Q: What does PET-OMat-S (machine-learned potential) give for SSeTe₂Zn₄ (R3m, no. 160)?
A: The lowest ω$_{opt}$(Γ) (< 0 if imaginary) is 35.47 cm^-1.

Q: What does PBEsol give for SrCa2Sb2 (P-3m1)?
A: The lowest ω$_{opt}$(Γ) (< 0 if imaginary) is 74.45 cm^-1, the mean clamped-ion dielectric constant is 8.293, the orientation-averaged phonon thermal conductivity at 300 K is 2.502 W m-1 K-1, the κ$_L$ perpendicular to c at 300 K is 2.344 W m-1 K-1, the lattice thermal conductivity κ$_L$ along c at 300 K is 2.818 W m-1 K-1 and the average κ$_L$ at 300 K (isotopically pure) is 2.514 W m-1 K-1.

Task: estimate the HSE06 result for Ba$_2$AuTlO$_4$ (P4/mmm) (at the lattice parameters of Ba$_2$AuInO$_4$) (remark: doubtful).
Answer: calculated band gap 0.35 eV

Task: estimate the r2SCAN+D4 result for La$_3$O$_4$Br (P4/mmm) (remark: doubtful).
Answer: reciprocal of the direction-averaged inverse hole effective mass 1.929 m₀

Task: estimate the r²SCAN result for Ag$_4$Zn$_2$Si$_2$Se$_3$S$_5$ (P1) (ε_[100] = +1.5%, uniaxial).
Answer: E$_{strain}$ 1.272 meV per atom and σ$_{uniaxial}$ (tensile > 0) 1.239 GPa

Q: What does HSE06 give for Ti$_3$NiN (Cmcm)?
A: The lowest ω$_{opt}$(Γ) (< 0 if imaginary) is 147.6 cm^-1.

Task: estimate the r²SCAN result for Cs$_2$CaI$_4$ (I4/mmm) (under biaxial strain of -0.8% in the (001) plane).
Answer: cell volume per atom 51.2 Å3/atom

Task: estimate the LDA result for TiZrTaSe$_6$ (P3m1) (under biaxial strain of +1.5% in the (0001) plane).
Answer: cell volume per atom 21.6 Å3/atom

Task: estimate the PBEsol result for Zr$_4$RhGa (I422).
Answer: bulk modulus B 130 GPa

Task: estimate the PBEsol result for KNa$_2$LaI$_6$ (R3) (+1.5% (0001) biaxial strain, out-of-plane dimension fixed) (remark: without LO-TO splitting).
Answer: highest Γ-point phonon frequency 146 cm^-1

Task: estimate the r2SCAN+rVV10 result for MgTe (R-3m).
Answer: cell volume per atom 33.1 Å3/atom
As measured, MgTe (P63mc) has a volume of 32.42 Å³/atom (diffraction).

Q: What does r²SCAN give for Cs$_2$O$_8$IBr (I-4m2) (under biaxial strain of +0.5% in the (001) plane)?
A: The lattice parameter a is 5.904 angstrom, the lattice parameter c is 14.71 angstrom, the crystal density is 3.889 g/cm3, the avg. NN distance r$_{NN}$ is 1.938 angstrom, the smallest first-neighbour distance of iodine is 1.774 angstrom and the longest I bond length in the first coordination shell is 1.774 angstrom.

Q: What does r²SCAN give for FeHfF$_6$ (R-3m)?
A: The maximum site-projected spin moment is 3.624 μB.

Task: estimate the r²SCAN result for Cd$_3$ZnSe$_4$ (R3m) (remark: doubtful).
Answer: lattice thermal conductivity κ$_L$ along c at 300 K 4.254 W m-1 K-1

Q: What does MACE-MPA-0 (machine-learned potential) give for Cu$_2$AuIn (P4/mmm)?
A: The C44 is 46.08 GPa, the Poisson's ratio ν$_H$ in the Hill approximation is 0.372, the isotropic aggregate V$_P$ is 3.636 km s⁻¹, the S-wave velocity of the polycrystalline material is 1.642 km s⁻¹ and the elastic Debye temperature θ$_D$ is 219.4 K.

Q: What does SOGGA give for GaAl$_2$BN$_4$ (I-4)?
A: The reciprocal of the direction-averaged inverse hole effective mass is 0.608 m₀, the Voigt–Reuss–Hill shear modulus is 142.6 GPa, the Young's modulus (Voigt–Reuss–Hill average) is 355.5 GPa, the C11 is 358.1 GPa and the C12 is 165.8 GPa.

Task: estimate the PBEsol result for Ba$_3$Al$_3$Ge$_2$SbO$_{14}$ (P321).
Answer: Voigt–Reuss–Hill shear modulus 46.08 GPa, Young's modulus (Voigt–Reuss–Hill average) 120.2 GPa, C11 149.6 GPa, C12 71.14 GPa and C13 76.20 GPa

Task: estimate the r²SCAN result for MgZn$_2$SSe$_2$ (Imm2).
Answer: lattice parameter a 3.994 angstrom, unit cell dimension b 4.013 angstrom, lattice parameter c 17.02 angstrom, crystal density 4.201 g/cm3, avg. NN distance r$_{NN}$ 2.426 angstrom and mean separation ⟨d⟩ between selenium and its 4 closest neighbors 2.475 angstrom

Task: estimate the r2SCAN+SOC result for PbGe$_3$ (C2/m).
Answer: calculated band gap 0.00 eV

Task: estimate the AM05 result for Cu$_2$CdPbTe$_4$ (I-42m) (remark: doubtful: it includes the strain energy of another functional's geometry).
Answer: formation enthalpy -0.03 eV per atom

Q: What does PET-OMAD-S+D3(BJ) (machine-learned potential) give for SnGeSi$_2$O$_8$ (P2/m)?
A: The Voigt–Reuss–Hill shear modulus is 145.2 GPa, the Young's modulus (Voigt–Reuss–Hill average) is 366.2 GPa, the Poisson's ratio ν$_H$ in the Hill approximation is 0.261, the isotropic aggregate V$_P$ is 8.889 km s⁻¹, the S-wave velocity of the polycrystalline material is 5.054 km s⁻¹ and the elastic Debye temperature θ$_D$ is 800.0 K.

Task: estimate the LDA result for K$_2$AsOF$_5$ (I4mm).
Answer: calculated band gap 3.13 eV

Q: What does PBEsol give for MgZn$_2$Se$_2$Te (Cm)?
A: The calculated band gap is 1.38 eV.

Q: What does SevenNet-0 (machine-learned potential) give for La$_3$SnO (Pm-3m)?
A: The formation enthalpy is -1.59 eV per atom.